First-principles data

α-As₂Te₃ | vdW-DF3-opt2, Reuss's bound, as under hydrostatic pressure | incompressibility: 30 GPa; vs measured: bulk modulus 24 GPa (powder, high-pressure X-ray diffraction)
santarosaite (CuB₂O₄) | r2SCAN+rVV10 | net spin moment: 0.10 Bohr magnetons per atom
orthorhombic Ba₃Er₂P₄S₁₆ (Pbcn) | r2SCAN+D3 | V/N: 24.5 Å³/atom; vs measured: volume 24.56 Å³/atom (293 K, diffraction)
monoclinic Rb₅Li₆B₁₁O₂₂ (C2) | DFT (LDA) | calculated minimum direct band gap: 4.61 eV